First-principles data

Task: estimate the GGA-PBEsol result for Sn2GeSiO8 (space group Cmm2).
Answer: polycrystalline transverse sound velocity 4.323 km/s and θ$_D$ from elastic constants 657.8 K

Task: estimate the HSE06 result for Ge$_2$SbInTe$_5$ (space group P3m1, No. 156) (at the lattice parameters of Ge$_2$SbGaTe$_5$).
Answer: theoretical bandgap 0.31 eV

Q: What does LDA give for AgInOSe (space group Pmm2) (remark: doubtful: it includes the strain energy of another functional's geometry)?
A: The ΔE$_f$ is -0.20 eV atom⁻¹.

Task: estimate the PET-OMat-S (machine-learned potential) result for ordered Hf$_{0.5}$Zr$_{0.5}$O$_2$ (space group Pc, No. 7) (+2% (010) biaxial strain, out-of-plane dimension fixed).
Answer: energy difference ΔE with respect to the unstrained lattice 14.05 meV/atom and mean in-plane stress σ$_∥$ (positive = tensile) 9.532 GPa

Q: What does GW (G0W0@PBE) give for WSTe (space group R3m, No. 160)?
A: The theoretical bandgap is 0.80 eV.

Task: estimate the LDA result for a free-standing 2D crystal of PtTiSe$_2$Te$_2$ (+2% uniaxial strain along the shortest lattice vector).
Answer: mean density of states in a window of roughly ±0.2 eV centred on E$_F$ 0.256 states/eV per atom

Task: estimate the PET-OMat-S (machine-learned potential) result for ordered NiSi$_{0.25}$Ge$_{0.75}$ (space group P2$_1$/m, No. 11) (biaxially strained by -0.8% in the (010) plane).
Answer: energy difference ΔE with respect to the unstrained lattice 0.392 meV/atom and mean in-plane stress σ$_∥$ (positive = tensile) -0.616 GPa

Q: What does GLLB-SC give for ZrSi$_2$O$_6$ (space group C222, No. 21)?
A: The effective mass of electrons is 0.65 m₀.

Task: estimate the HSE06@PBE result for AlKSiO$_4$ (space group P31c, No. 159) (biaxially strained by -2% in the (0001) plane).
Answer: theoretical E$_g$ (direct) 6.471 eV

Task: estimate the rSCAN result for NbBaO$_3$ (space group Pm$\bar{3}$m, No. 221) (20 GPa).
Answer: mean density of states in a window of roughly ±0.2 eV centred on E$_F$ 0.219 states/eV per atom

Task: estimate the GGA-PBE result for Ga$_3$InCu$_4$O$_8$ (space group P$\bar{3}$m1, No. 164) (biaxially strained by -1.5% in the (0001) plane).
Answer: a 3.057 Å, c-axis length 23.44 Å, ρ 6.183 g/cm3, average distance from each atom to its closest neighbor 1.917 Å, smallest first-neighbour distance of copper 1.865 Å and distance from copper to the furthest atom in its first coordination sphere 1.871 Å

In experiments on AuLi2Ge (F-43m) at ambient pressure, the volume is 14.68 Å³/atom (diffraction).
Q: What does GGA-PBE give for AuLi$_2$Ge (space group F$\bar{4}$3m, No. 216) (3 GPa)?
A: The V/N is 14.7 Å3/atom.

Task: estimate the GGA-PBEsol result for MoLi$_6$O$_6$ (space group R$\bar{3}$, No. 148) (remark: doubtful).
Answer: effective mass of electrons 1.26 m₀

Task: estimate the r²SCAN result for ZrTi3Ge4Si4 (space group C2) (-0.5% uniaxial strain along [001]).
Answer: V/N 15.5 Å3/atom

Task: estimate the HSE06@PBE result for Ga$_3$NO$_3$ (space group R$\bar{3}$m, No. 166).
Answer: theoretical E$_g$ (direct) 3.068 eV

Q: What does PBE+D3(BJ) give for GaInSeTe (space group R3m, No. 160) (biaxially strained by +2.4% in the (0001) plane)?
A: The V/N is 30.4 Å3/atom.

Task: estimate the GGA-PBEsol result for Al$_4$SnZnO$_8$ (space group C2/m, No. 12).
Answer: smallest first-neighbour distance of tin 2.277 Å and distance from tin to the furthest atom in its first coordination sphere 2.285 Å

Task: estimate the HSE06@PBE result for CaC$_2$ (space group R$\bar{3}$m, No. 166).
Answer: theoretical bandgap 4.09 eV

Q: What does GGA-PBE give for Ga$_2$FeTe$_4$ (space group P$\bar{4}$2m, No. 111)?
A: The V/N is 31.1 Å3/atom.

Q: What does GGA-PBEsol give for β-Li3PO4 (space group Pmn21) (+0.8% uniaxial strain along [001])?
A: The m$_h$* (harmonic average over directions) is 3.255 m₀.

Task: estimate the Stillinger-Weber (force field) result for a free-standing 2D crystal of MoSe$_2$ (+1.2% in-plane uniaxial strain perpendicular to the shortest lattice vector) (remark: without LO-TO splitting).
Answer: highest Γ-point phonon frequency 404 cm-1

When TaLuO4 (M'-type fergusonite, P2/a, P2/c) is measured, a = 5.237, b = 5.424, c = 5.058 Å (ceramic, P2/a setting, powder XRD, on the paper's own axes). When unstrained TaLuO4 (phase not stated) is measured, the density is 9.75 g/cm³.
Q: What does GGA-PBEsol give for M'-TaLuO$_4$ (space group P2/c, No. 13) (biaxially strained by +2% in the (001) plane)?
A: The a is 5.158 Å, the b lattice parameter is 5.494 Å, the c-axis length is 5.165 Å, the ρ is 9.583 g/cm3, the average distance from each atom to its closest neighbor is 1.976 Å and the smallest first-neighbour distance of lutetium is 2.220 Å.

Task: estimate the GGA-PBEsol result for Hf$_3$Ge$_2$ (space group P4/mbm, No. 127).
Answer: mean density of states in a window of roughly ±0.2 eV centred on E$_F$ 0.684 states/eV per atom

Q: What does SCAN give for MoHfCN (space group R3m, No. 160)?
A: The mean density of states in a window of roughly ±0.2 eV centred on E$_F$ is 0.372 states/eV per atom and the Fermi-surface average of v$_F$ is 5.397 10⁵ m/s.

Measurements on BN (hexagonal layered, P63/mmc) find a smallest direct gap of 6.36 eV (film, 300 K, photocurrent excitation spectroscopy).
Q: What does HSE06@PBE give for w-BN?
A: The theoretical E$_g$ (direct) is 10.00 eV.

Q: What does GGA-PBEsol give for MoMnNi2 (space group Pmmm) (remark: not the ground state)?
A: The ρ is 9.410 g/cm3, the average distance from each atom to its closest neighbor is 2.462 Å, the a is 2.562 Å, the b lattice parameter is 3.701 Å, the c-axis length is 4.993 Å and the mean bond length between the Mn site and its 12 nearest neighbours is 2.548 Å.

Q: What does LDA give for spinel CdAl2O4 (space group Fd-3m)?
A: The lowest zone-centre optic mode frequency (negative when imaginary) is 138.2 cm-1.

Q: What does Stillinger-Weber (force field) give for Zn2HgSeTe2 (space group I-4m2)?
A: The V/N is 28.0 Å3/atom.

Q: What does SevenNet-l3i5 (machine-learned potential) give for WGeSi (space group I4mm, No. 107) (biaxially strained by -0.75% in the (001) plane)?
A: The lowest zone-centre optic mode frequency (negative when imaginary) is 162.3 cm-1.

Q: What does optB88-vdW give for ZrHfCN (space group P3m1, No. 156)?
A: The compression modulus is 242 GPa.

Task: estimate the PET-MAD-S 1.6 (machine-learned potential) result for a free-standing 2D crystal of ordered Hf$_{0.5}$Zr$_{0.5}$Se$_2$.
Answer: lowest zone-centre optic mode frequency (negative when imaginary) 54.60 cm-1

Q: What does PET-OMat-S (machine-learned potential) give for In$_4$Ag$_3$Au (space group P3m1, No. 156)?
A: The ΔE$_f$ is -0.01 eV atom⁻¹.